According to PBEsol, the (001) surface plane of tetragonal rutile stannic oxide (slab thickness = 8.0 Å) has a calculated smallest direct gap of 0.592 eV. Measurements on SnO2 (P42/mnm) find a band gap of 3.7 eV (n-type).
According to PBEsol, the (0001) surface plane of AlGaO3 in R-3 (slab thickness = 17.7 Å) has a calculated smallest direct gap of 3.782 eV. Measurements on AlGaO3 (alloy, R-3c) find a band gap of 6.45 eV (film, XPS energy-loss onset).
According to HSE06@PBE, the (100) surface plane of theta-aluminium oxide in C2/m (slab thickness = 5.8 Å) has a calculated smallest direct gap of 5.949 eV. As measured, bulk Al2O3 (α, R-3c) has a band gap of 8.8 eV (direct).
According to PBE+D3(BJ), the (100) surface of AgCuIn2S4 in I-4 (11.2 Å film) has a calculated smallest direct gap of 1.050 eV.
According to PBE, the (110) surface plane of zinc-blende mercuric telluride (slab thickness = 9.4 Å) has a calculated smallest direct gap of 0.649 eV. In experiments on bulk HgTe (zincblende, F-43m), the band gap is 0.0 eV (298 K, zero-gap, direct).
According to PBE0@PBE, ordered In0.5Al0.5N in Pmc21 has a calculated smallest direct gap of 2.992 eV. In experiments on In0.5Al0.5N (alloy, wurtzite, P63mc), the optical gap is 2.56 eV (film, sputtered on sapphire, degenerate n-type 10^20-10^21 cm-3, Burstein-Moss shifted).
According to PBEsol, CsRbPt3S4 in Fmm2 has a calculated smallest direct gap of 1.562 eV.
According to r2SCAN, a sheet of BN in P-6m2 (1 layer) has a calculated smallest direct gap of 5.312 eV. In experiments on BN (hexagonal layered, P63/mmc), the smallest direct gap is 6.36 eV (film, 300 K, photocurrent excitation spectroscopy).
According to PW91, the (010) surface plane of In2Ga2PAs3 in Cm (slab thickness = 4.1 Å) has a calculated smallest direct gap of 1.885 eV.
At the PBE level, an isolated sheet of HfSSe in P3m1 (1-layer) shows a calculated smallest direct gap of 1.673 eV.
At the revPBE+D3(BJ) level, the (100) surface plane of Al3P2As in Imm2 (slab thickness = 5.8 Å) shows a calculated smallest direct gap of 0.508 eV.
At the PBE level, the (001) surface plane of pyrite-type palladium(II) fluoride (slab thickness = 10.5 Å) (remark: doubtful: the cells may differ in a second way, such as a distortion that only some of them made, so their differences needn't come from the stated change) shows a calculated smallest direct gap of 0.367 eV.
According to HSE03, silver hydrogen fluoride (AgHF2) in R-3m has a calculated smallest direct gap of 3.259 eV.
According to HSE06, an isolated sheet of 1T-hafnium disulphide (3 monolayers) has a calculated smallest direct gap of 2.821 eV.
According to GLLB-SC, orthorhombic zinc germanium nitride in Pna21 has a calculated smallest direct gap of 3.177 eV. Measurements on it find a band gap of 3.4 eV (beta-NaFeO2-type orthorhombic, powder, UV-vis diffuse reflectance).
At the PBE level, the (010) surface plane of In3Al2P3As2 in Cm (slab thickness = 8.2 Å) shows a calculated smallest direct gap of 1.482 eV.
At the HSEsol level, the (110) surface of NaAgO in F-43m (8.1 Å film) shows a calculated smallest direct gap of 1.053 eV.
According to HSE06@PBE, α-cadmium(II) sulfate has a calculated smallest direct gap of 5.491 eV.
According to LDA, In2GaP2As in Imm2 (remark: doubtful: the gap is so narrow that the bands may be crossed or inverted) has a calculated smallest direct gap of 0.137 eV.
At the LDA level, the (010) surface plane of silver copper sulfide (AgCuS) in Cmcm (slab thickness = 10.1 Å) shows a calculated smallest direct gap of 0.626 eV. Experiment gives bulk AgCuS (room-temperature orthorhombic (beta), Cmc21) a band gap of 1.25 eV (powder, 300 K, diffuse reflectance).
At the HSE03 level, the (100) surface plane of lanthanum copper oxyselenide (LaCuOSe) in P4/nmm (slab thickness = 6.0 Å) shows a calculated smallest direct gap of 1.738 eV. In experiments on bulk LaCuOSe (P4/nmm), the band gap is 2.8 eV (direct).
At the PBEsol level, Ca3CdO4 in P4/mmm shows a calculated smallest direct gap of 2.162 eV.
At the HSE06 level, the (100) surface plane of Hg2MgSeTe2 in I-4m2 (slab thickness = 4.6 Å) shows a calculated smallest direct gap of 1.970 eV.
According to HSE06, the (100) surface plane of LiSbTe2 in P-421m (slab thickness = 14.6 Å) has a calculated smallest direct gap of 1.067 eV.